First-principles data

With rigid-ion Morse (force field), we obtain for MgCr2O4 (Cmc2_1, No. 36) (uniaxial strain ε = -1% along [001]) an energy relative to the unstrained cell of 0.963 meV/atom and a uniaxial stress, positive in tension of -3.256 GPa.
With DFT (PBEsol), we obtain for layered LiTiO2 a density of 4.077 g/cm³, a mean distance to the nearest neighbour of 2.054 Å, a lattice constant a of 2.876 Å, a lattice constant c of 14.80 Å and a mean distance from the Ti site to its 6 nearest neighbours of 2.038 Å. As measured, LiTiO2 (Fm-3m) has a density of 3.8 g/cm³ (powder, cubic, disordered Li and Ti).
Calculations on 14H-SiC with DFT (PBE) yield a formation energy of -0.27 eV/atom. When SiC (cubic, beta, F-43m) is measured, the formation enthalpy is -0.338 eV/atom (298.15 K).
With rSCAN, we obtain for GaSb (P-6m2) a density of states within about 0.2 eV of the Fermi level of 0.458 states/eV per atom and a mean Fermi velocity of 11.71 10⁵ m/s.
Calculations on Sr2Ti2Sb2OF2 (I4/mmm, No. 139) ((001) biaxial strain, ε = +1%) with DFT (PBE) yield a volume of 20.2 Å³/atom.
Calculations on stishovite (SiO2) (applied [001]–[100] shear of +1.2%) with DFT (PBEsol) yield a theoretical band gap of 5.02 eV. When unstrained SiO2 (P42/mnm) is measured, the optical gap is 8.75 eV (single crystal, 290 K, optical absorption threshold).
With DFT (PBE), we obtain for IrCo2Si6 (Immm, No. 71) a density of states within about 0.2 eV of the Fermi level of 0.363 states/eV per atom.
Calculations on KCaI3 (P4/mbm, No. 127) with DFT (PBE) yield a theoretical smallest direct gap of 3.655 eV.
Calculations on PbZnSSe (P3m1, No. 156) with GLLB-SC yield a theoretical smallest direct gap of 0.635 eV.
With DFT (PBE), we obtain for CdZnS2 (P3m1, No. 156) (external pressure of 6 GPa) a mean electron effective mass of 0.16 m_e.
With DFT (PBE), we obtain for Ca2Cr2Rh3C4 (Fmmm, No. 69) a net magnetic moment of 0.00 μB/atom.
With LAK, we obtain for Ni2SeO (P4/mmm, No. 123) (remark: doubtful) a volume of 13.9 Å³/atom.
With SCAN, we obtain for LiInO2 (I41/amd) a volume of 10.8 Å³/atom.
Calculations on cubic ZrC with DFT (PBEsol) yield a volume of 12.7 Å³/atom. Measurements on it find a volume of 12.98 Å³/atom (298 K, diffraction).
With MACE-MPA-0 (machine-learned potential), we obtain for CrSe2 (P-3m1, No. 164) (remark: doubtful: it includes the strain energy of another functional's geometry) a formation energy of -0.46 eV/atom.
Calculations on Cd2SeTe (P-4m2, No. 115) with Stillinger-Weber (force field) yield a bulk modulus of 47 GPa.